V3WCr [C2/m], (110) surface, 8.7 Å film
functional: PET-OMat-S (machine-learned potential)
surface energy γ: 2.91 J/m^2

cubic perovskite BaNbO3 [Pm-3m]
functional: rev-vdW-DF2
remark: doubtful: the k-mesh, or the interpolation on it, may be too coarse
near-Fermi-level density of states (DOS, window half-width ≈ 0.4 eV): 0.293 states/eV per atom

La2CuAl6Si4 [R-3m], strontium replacing lanthanum (Sr_La), 1/8 substitution
functional: DFT-PBEsol
near-Fermi-level density of states (DOS, window half-width ≈ 0.4 eV): 0.284 states/eV per atom

LaAt3 [Cmcm]
functional: rVV10
electron effective mass m*: 1.73 m₀

PtSn2V2Se10 [Cm], isolated sheet, 1 layer thick
functional: DFT (LDA)
remark: not the ground state; doubtful
workfunction: 5.58 eV

Nb5Si2P [Fmmm], antimony replacing phosphorus (Sb_P), 1/4 substitution
functional: rev-vdW-DF2
near-Fermi-level density of states (DOS, window half-width ≈ 0.4 eV): 0.530 states/eV per atom

Ag2GeSSe2 [Cmc2_1], indium replacing germanium (In_Ge), 1/6 substitution
functional: PET-MAD-S 1.6 (machine-learned potential)
ΔE_sub: -0.62 eV

(100)-oriented ordered InP0.4As0.6 surface [I-4m2], 6.4-Å-thick slab
functional: PET-OMat-S+D3(BJ) (machine-learned potential)
surface energy γ: 0.74 J/m^2

(100)-oriented Sn5Se5S surface [C2/m], 6.1-Å-thick slab
functional: r2SCAN+SOC
near-Fermi-level density of states (DOS, window half-width ≈ 0.2 eV): 0.425 states/eV per atom

cesium hydride [P-6m2], neutral missing cesium atom (v_Cs), 36-atom simulation cell
functional: r2SCANh
remark: doubtful
total spin magnetic moment of the cell: 1 μ_B

orthorhombic lanthanum indate [Pnma], calcium replacing lanthanum (Ca_La), 1/8 substitution
functional: DFT-HSE06
computed widest DOS gap near the Fermi level EF: 4.134 eV
computed energy gap between occupied and unoccupied states: 0.000 eV

D03 Fe3Ga
functional: PBEsol+DMFT
largest paramagnetic-state d-shell local moment at long times: 2.264 μ_B
largest unscreened (instantaneous) d-shell local moment: 2.568 μ_B

TaPd [P4/nmm], W substituting for Pd, 25% W
functional: DFT-HSE06
near-Fermi-level density of states (DOS, window half-width ≈ 0.4 eV): 0.484 states/eV per atom

AsP [C2/m]
functional: mBEEF
computed energy gap: 0.00 eV
measured: P0.5As0.5 (alloy, Cmce): band gap 0.26 eV (absorption edge from polarised infrared reflection)

Sc2Co3Si [P6_3/mmc]
functional: MACE-MPA-0 (machine-learned potential)
E_f: -0.61 eV/atom

Rh2ZnB [Cmcm]
functional: PET-OMat-S (machine-learned potential)
E_f: -0.43 eV/atom

ZnSnO3 [Pnma]
functional: DFT-PBEsol
remark: doubtful
hole effective mass mh* harmonically averaged over directions: 3.217 m₀

Heusler MnCo2Sn, lithium replacing cobalt (Li_Co), 25% Li doping
functional: DFT-HSE06
near-Fermi-level density of states (DOS, window half-width ≈ 0.4 eV): 0.311 states/eV per atom
spin polarization near EF: -28.43 %
total spin magnetic moment of the cell: 13.13 μ_B
highest spin magnetic moment among all atomic sites: 4.135 μ_B

MgPb6S7 [P-1], neutral lithium interstitial defect (Li_i), 28-atom simulation cell
functional: DFT-r2SCAN
largest host-atom relaxation distance: 0.373 Å

Hf4PdCu [Cmmm], neutral missing copper atom (v_Cu), pure-element reservoirs, 36-atom supercell
functional: r2SCAN+D3(BJ)-ATM
ΔEf: 1.34 eV

AlGaSb2O8 [Cm]
functional: optB88-vdW
atomic volume: 12.9 Å³ per atom

hexagonal perovskite Ba5Nb4O15, indium replacing niobium (In_Nb) (3-fold site), 1/4 substitution
functional: AM05
remark: doubtful: it includes the strain energy of another functional's geometry
ΔE_sub: 8.81 eV

KNaTl2O2 [Cm], zinc replacing thallium (Zn_Tl) (site 1 of 2), 1/12 substitution
functional: DFT-HSE06
remark: doubtful: it includes the strain energy of another functional's geometry
ΔE_sub: 0.21 eV

ordered GaTe0.375Se0.625 [Cm], isolated sheet, 1 layer thick
functional: r2SCAN+D3(BJ)
cleavage energy Ecl: 0.27 J/m^2

Fe4CoPt3 [I4/mmm]
functional: DFT-PBEsol
net magnetic moment μ: 1.71 μB/atom

Ba2NCl [R-3m]
functional: GW (G0W0 from HSE06)
computed widest DOS gap near the Fermi level EF: 2.196 eV
computed energy gap between occupied and unoccupied states: 2.196 eV

Sc4AsTe3 [I4/mmm]
functional: DFT (LDA)
near-Fermi-level density of states (DOS, window half-width ≈ 0.2 eV): 0.547 states/eV per atom

TiMoN [P4/nmm], tungsten replacing molybdenum (W_Mo), 1/8 substitution
functional: BEEF-vdW
near-Fermi-level density of states (DOS, window half-width ≈ 0.4 eV): 0.601 states/eV per atom

In2Ga3AlSb6 [Pm], neutral aluminum on the gallium site (Al_Ga) (site 3 of 3), pure-element reservoirs, 24-atom supercell
functional: DFT (LDA)
remark: doubtful: it includes the strain energy of another functional's geometry
ΔEf: -0.08 eV

cubic Laves phase LaCo2
functional: rMS-RPBEl
net magnetic moment μ: 0.50 μB/atom

ScSbSe2Te [Cm], isolated sheet, layer count 2
functional: PET-OMat-S+D3(BJ) (machine-learned potential)
cleavage energy Ecl: 0.40 J/m^2

ScHfZrTi5 [Amm2]
functional: DFT-r2SCAN
E_f: 0.04 eV/atom